Compound & Space group & Case & Method & Remark & Result & experiment \\
\hline
amorphous SiO2 with 4.1 OH per nm² & - & surface O atom (bonded to Si, and to B of the adsorbate; accepting an H bond from O; 0.7 Å below the adsorbate-free surface's top heavy atom) beside reacted BH3 (split into BH2 (on O) and H (on Si)), coverage 0.69 per nm² & HSE06 ΔSCF on r2SCAN+rVV10 geometries & its lab check passed, but had no case like this; one small patch, and a learned potential made the glass; the surface is metastable, as it has a lower form; other products may be lower & binding energy E$_{b}$ of the oxygen 1s level with respect to the vacuum level of the surface without adsorbates (calibrated to one measured line) 538.88 eV; XPS chemical shift of O 1s from the substrate component 0.71 eV & - \\
wurtzite GaN & P63mc & vacancy of Ga next to a vacancy of N, charge -1, spin 1/2, about C1 symmetry, nucleus: Ga with 4 N at 1.92 to 1.96 Å, 1.92 Å from the atom with the most spin, the lower in isotropic coupling's size of 2 such & PBEsol on HSE06 geometries & the isotropic part lacks core polarization & A$_{iso}$(⁶⁹Ga) -77.1 MHz; ⁶⁹Ga anisotropic hyperfine parameter b (A∥ = a + 2b) 1.29 MHz & - \\
2H-MoS2 (P63/mmc) with Ta on 4.17% of the Mo sites (7.7×10²⁰ cm⁻³) & - & bulk layered crystal, periodic array of neutral dopants, at the undoped r2SCAN+rVV10 lattice, no spin-orbit coupling & LAK on r2SCAN+rVV10 geometries & not checked against measurements & impurity potential seen by holes 0.62 eV from E$_{V}$ at a crystal momentum transfer of 0.66 Å⁻¹ (rms matrix element × V$_{cell}$) 89 eV Å³ & - \\
SrZnSb$_{2}$ & Pnma & r2SCAN-relaxed structure, b < c < a & LAK & without dispersion, so weakly bound layers or chains may lie too far apart; its Fermi surface is small, so slight doping could change this greatly & ⟨v$_{F}$⟩ 5.01 ×10⁵ m/s & - \\
Al at the Σ13 (431)[-111] symmetric tilt grain boundary in fcc Cu & - & substituting for Cu, 3.07 solute atoms per nm² & r²SCAN & - & nearest-neighbor Al-Cu distance (shortest) 2.51 angstrom; Bader charge q$_{B}$ of the Al impurity 1.49 e; GB expansion along the plane normal, referenced to the clean GB 0.07 angstrom & - \\
bixbyite In$_{2}$O$_{3}$ & - & indium-site silicon paired with an oxygen interstitial, charge 0, spin 1/2, on the In site with 6 O at a mean 2.19 Å, about C1 symmetry, nucleus: O with 4 In at 2.14 to 2.28 Å, 2.6 Å from the atom with the most spin & PBEsol on HSE06 geometries & this charge is never the stable one & ¹⁷O isotropic hyperfine coupling constant -7.02 MHz; uniaxial hyperfine constant b of the oxygen-17 nucleus (A∥ = a + 2b) -6.93 MHz; ¹⁷O NQCC 1.75 MHz; Voronoi spin population of the atom 0.041 electrons & - \\
cyclo[C(CH2CH3)CH2CH2CHCH] adsorbed on Rh(211) & - & - & optB88-vdW//rev-vdW-DF2 & the same calculation in rev-vdW-DF2 missed its lab check & E$_{f}$ (vs. CH$_{4}$(g), H$_{2}$(g)) 4.08 eV & - \\
NiCl$_{2}$ (bulk) & R-3m & etch reaction NiCl2(s) + 2 HNMe2(g) → Ni(NMe2)2(g) + 2 HCl(g) & HSE06-D3(BJ)//r2SCAN+rVV10 & only r2SCAN+rVV10 has a lab check's verdict; its electronic state is in doubt & energy of the overall reaction per atom removed 4.59 eV & - \\
La$_{7}$Ni$_{16}$ & I$\bar{4}$2m & geometry optimized at the r²SCAN level & LAK + Boltzmann transport with a constant mean free path & the same calculation in r2SCAN missed its lab check & weak-field ordinary Hall coefficient at 295 K with the magnetic field along the a axis 4.45 ×10⁻¹⁰ m³/C; low-field ordinary Hall coefficient R$_{H}$ at 295 K for B ∥ c 5.24 ×10⁻¹⁰ m³/C; directional mean of the ordinary Hall coefficient for ω$_{cτ}$ ≪ 1 at 295 K (R$_{H}$ < 0 for electrons) 4.72 ×10⁻¹⁰ m³/C & - \\
gas-phase reaction Ru(C2H5)Cp(CO) + HOSiH2OSiH2OH → RuH(OSiH2OSiH2OH)(C2H5)Cp(CO) & - & second reactant: a molecular model of a pair of neighbouring silanols; surface modeled: silica & transition-state theory with Eckart tunneling on PW6B95-D3(BJ)//ωB97X-D3(BJ) & not checked against measurements; a proton relay through the neighboring OH wasn't searched, and can be far lower & log10(k$_{∞}$/cm³ molecule⁻¹ s⁻¹) at 100 °C -27.0; log10(k$_{∞}$/cm³ molecule⁻¹ s⁻¹) at 200 °C -24.9; log10(k$_{∞}$/cm³ molecule⁻¹ s⁻¹) at 300 °C -23.5; log10(k$_{∞}$/cm³ molecule⁻¹ s⁻¹) at 400 °C -22.5 & - \\
otherwise hydrogen-terminated Ge(110) surface & - & loss peak (mostly the Ge-H stretch of GeH bonded to three Ge) in the infrared difference spectrum (after less before, reacting groups only, field normal to the surface, 20 cm-1 line width) of the step SiH2Cl2(g) → SiHCl2* + H* (at two bonded surface atoms (bare Ge and bare Ge)), slab model with a cell area of 1.4 nm² & r2SCAN+rVV10 & the product may have lower forms & harm. freq. 2020 cm-1 & - \\
Hf$_{2}$PbC MAX phase & - & - & r²SCAN & - & lattice constant a 3.3694 angstrom; c-axis lattice parameter 14.5984 angstrom & a = 3.358 Å (powder) \\
gaseous LaCp2(hmds) & - & hmds: bis(trimethylsilyl)amido & PBE0-D3(BJ) & - & permanent dipole moment 0.19 D; HOMO level -6.27 eV; calculated ε$_{LUMO}$ − ε$_{HOMO}$ 5.55 eV; zero-point energy (ZPE) 1034.6 kJ/mol; S° at T = 298 K 732 J/(mol K); strongest IR band position (harmonic) 1101 cm-1 & - \\
aqueous [YF2(OH)(H2O)4] & - & capped octahedral, singlet & ωB97M-V/SMD//B3LYP-D4 with no outer waters & - & IAO charge on Y 1.42 e; average intrinsic atomic orbital (IAO) charge per F ligand -0.67 e; IAO charge per coordinated H2O (avg.) 0.13 e; IAO partial charge of the OH ligand -0.62 e; partial charge on the most positive H atom from intrinsic atomic orbital analysis 0.429 e & - \\
one N atom replacing one O atom in a-InGaZnO$_{4}$ & - & E$_{F}$ at the CB minimum, chemical potentials set to half the N$_{2}$ and O$_{2}$ energies, oxygen site previously 1.82 Å from Ga, 2.01 Å from Zn and 2.11 Å from In & HSE & a learned potential made the glass; not checked against measurements, and a related check on crystals missed; one site in one model & E$_{form}$, charge state +1 5.35 eV; E$_{form}$, charge state -1 3.43 eV & - \\
molybdenum interstitial in amorphous Si$_{4}$O$_{5}$N$_{2}$ & - & charge state 0, ground-state site in each structural model, averaged over models & r2SCAN+rVV10 on r2SCAN geometries & not checked against measurements; a learned potential made the glass & solution energy referenced to bulk Mo 2.86 eV; insertion energy relative to an isolated Mo atom -3.13 eV & - \\